First-principles data

With HSE06, we obtain for silver aluminium sulfide [P3m1, No. 156] (+3.38% [0001]/[11-20] shear strain) a ⟨dNN⟩ of 2.407 Å, a shortest center-to-vertex distance in the Al coordination polyhedron of 2.369 Å and a d_max from Al to its first coordination shell of 2.464 Å.
With AM05, we obtain for Ta2AlC [R3m, No. 160] a DOS within ~0.2 eV of EF of 0.334 states/eV per atom and a Fermi-surface average of vF of 5.642 10⁵ m/s.
With rSCAN, we obtain for HgAlSeI [P3m1, No. 156] a calculated Eg of 1.36 eV.
Calculations on Sr2STe [R3m, No. 160] with r2SCAN yield a lowest ω_opt(Γ) (< 0 if imaginary) of 92.44 cm-1, a mean phonon thermal conductivity κph at a temperature of 300 K of 3.154 W m-1 K-1, a phonon thermal conductivity perpendicular to the c-axis at 300 K of 3.281 W m-1 K-1, a phonon thermal conductivity along the c-axis at 300 K of 2.899 W m-1 K-1 and an orientation-averaged phonon thermal conductivity at 300 K for isotopically pure material of 3.195 W m-1 K-1.
In experiments on ZrGeO4 (I41/a), the volume is 10.41 Å³/atom (diffraction). With LDA, we obtain for ZrGeO4 [Cmmm] a volume per atom of 11.0 Å³/atom.
In experiments on unstrained Cu (Fm-3m), the plasma energy is 9.3 eV (optical constants). With WC, we obtain for copper (+3.6% [001]/[110] shear strain) a DOS within ~0.2 eV of EF of 0.300 states/eV per atom, a Fermi-surface average of vF of 10.86 10⁵ m/s, an unscreened plasma energy averaged over polarisation directions of 9.085 eV and a ρ0λ averaged over transport directions of 6.522 10⁻¹⁶ Ω m².
As measured, SiO2 (phase not stated) has a density of 2.65 g/cm³ (crystalline). Calculations on silica [Pna21, No. 33] with r2SCAN yield a cell length a of 5.057 Å, a unit-cell parameter c of 5.024 Å, a theoretical density of 2.247 g/cm^3 and a ⟨dNN⟩ of 1.612 Å.
Calculations on CoAu2AgIn [P3m1, No. 156] with HSE06 yield an E_f of -0.03 eV per atom.